DFT results

DFT-HSE06 run on BaIrSiO6 in #149 finished: volume = 14 A^3/atom
DFT (LDA) run on Ti6Nb3NiPd2 in #65 (remark: doubtful: it includes the strain energy of another functional's geometry) finished: excess enthalpy over a mechanical mixture of P4/mmm Ti2NbPd and P4/mmm Ti2NbNi = 7.677 meV/atom
DFT-r2SCAN run on NbNi4 in #87 finished: computed bandgap energy = 0.0 eV
RPA@r2SCAN run on HfAuAl in P-6m2 finished: structural energy difference relative to the F-43m form = -11.28 meV/atom
r2SCAN+D3(BJ)-ATM run on ordered Rb0.6Li0.4I in #71 finished: volume = 38 A^3/atom
DFT-r2SCAN run on Zr3MoSi2 in Fmm2 finished: mean density of states in a window of roughly ±0.2 eV centred on EF = 0.600 states/eV per atom, Drude plasma energy ħω_p averaged over directions = 3.516 eV, orientationally averaged ρλ figure of merit = 15.67 10⁻¹⁶ Ω m²
HSE06+D3(BJ) run on Zr2PbGeS6Se2 in #8, at a pressure of 3 GPa finished: computed minimum direct band gap = 1.183 eV
DFT-r2SCAN run on ordered Sc0.5Ga0.5N in #166, at a pressure of 5 GPa finished: unit-cell edge length a = 3.097 angstrom, c = 14.76 angstrom, density = 5.799 g/cc, mean distance to the closest neighbouring atom = 2.155 angstrom, d_min(Sc–first shell) = 2.202 angstrom, maximum distance from Sc to its first-shell neighbors = 2.202 angstrom
DFT-r2SCAN run on FrAgCu2Se2 in #12, -2% biaxial strain parallel to (010) finished: volume = 31 A^3/atom
DFT-r2SCAN run on MoPt2-type VPt2 in #71, -1% biaxial strain parallel to (001) finished: mean density of states in a window of roughly ±0.2 eV centred on EF = 0.623 states/eV per atom, Fermi velocity averaged over the Fermi surface = 5.090 10⁵ m/s, strain-induced change in total energy = 4.312 meV/atom, mean biaxial stress (tension positive) = -4.911 GPa
r2SCAN+SOC run on AgBSe2 in #122 finished: computed minimum direct band gap = 2.115 eV
HSE06+D3(BJ) run on LiCuHfBr6 in #146 finished: computed minimum direct band gap = 3.558 eV
DFT-HSE06 run on In2O3 in Pbcn, -3% biaxial strain in the (010) plane finished: maximum distance from O to its first-shell neighbors = 2.233 angstrom, lattice strain Δd/d0 of the (010) planes = 2.624 %
DFT-PBEsol run on YRhInGa4 in #123 finished: heat of formation = -0.6 eV atom⁻¹
GLLB-SC run on wurtzite CdS, uniaxial strain ε = +1% along [11-20] finished: computed bandgap energy = 2.4 eV [measured: unstrained CdS (hexagonal, P63mc): band gap = 2.42 eV]
DFT-HSE06 run on Ni4N in #221 (remark: doubtful: the run may have ended in a false, metastable or unconverged electronic or spin state) finished: highest spin moment of any atom = 0.808 μB
DFT-PBEsol run on AgHg2InTe3Se in #8 finished: VRH shear modulus G = 14.16 GPa, isotropic Young's modulus in the Voigt–Reuss–Hill (VRH) scheme = 38.45 GPa, maximum phonon frequency at Γ (simulation cell) = 186.4 cm-1, excess enthalpy over a mechanical mixture of I-42m AgHg2InSe4 and I-42m AgHg2InTe4 = 5.263 meV/atom, Poisson's ratio (Voigt–Reuss–Hill average) = 0.358, longitudinal sound velocity vl (polycrystalline) = 3.025 km s⁻¹
DFT-PBEsol run on ordered Na2Se0.5S0.5 in #123 finished: maximum phonon frequency at Γ (simulation cell) = 241.5 cm-1, excess enthalpy over a mechanical mixture of Fm-3m Na2Se and Fm-3m Na2S = 4.130 meV/atom
PET-OMAD-S (machine-learned potential) run on TaCuZn2 in #123 finished: bulk modulus K = 143 GPa
DFT-PBEsol run on LaZnAl in Ima2 (remark: doubtful) finished: electron-phonon resistivity at 300 K = 60 uOhm cm
DFT-PBEsol run on Sc2BiSe in #166, using the In2BiSe cell parameters finished: mean density of states in a window of roughly ±0.2 eV centred on EF = 0.638 states/eV per atom, Fermi velocity averaged over the Fermi surface = 3.595 10⁵ m/s
PBEsol0 run on ordered Mg0.5Cd0.5O in #160 finished: computed minimum direct band gap = 2.781 eV
PET-OMAD-S (machine-learned potential) run on ordered Sn0.25Si0.75 in #164, using the GeSi3 cell parameters finished: minimum optical phonon frequency ω_min at the Γ point (imaginary modes negative) = 12.02 cm-1
DFT-r2SCAN run on TiGe2C3 in #186 finished: computed minimum direct band gap = 1.923 eV
DFT-PBEsol run on K3NaCu2As2 in #6 (remark: doubtful) finished: static relative permittivity = 13
DFT-HSE06 run on Ni3TeO6-type ScSbMn2O6 (remark: not the ground state) finished: volume = 12 A^3/atom
DFT-HSE06 run on Zr2InN in #160 finished: minimum optical phonon frequency ω_min at the Γ point (imaginary modes negative) = 85.22 cm-1
mBEEF run on CaCoGeSi2 in #107 finished: volume = 16 A^3/atom
revPBE0 run on SrCuInSe3 in #11 finished: computed minimum direct band gap = 1.799 eV
SevenNet-l3i5 (machine-learned potential) run on gray antimony (Sb) finished: volume = 32 A^3/atom [measured: volume = 30.14 Å³/atom (diffraction)]
DFT-PBEsol run on HfSi3O8 in #71 finished: computed bandgap energy = 3.5 eV
r2SCAN+SOC run on RuCo2Ga in Fm-3m finished: net spin moment = 1.2 μ_B/atom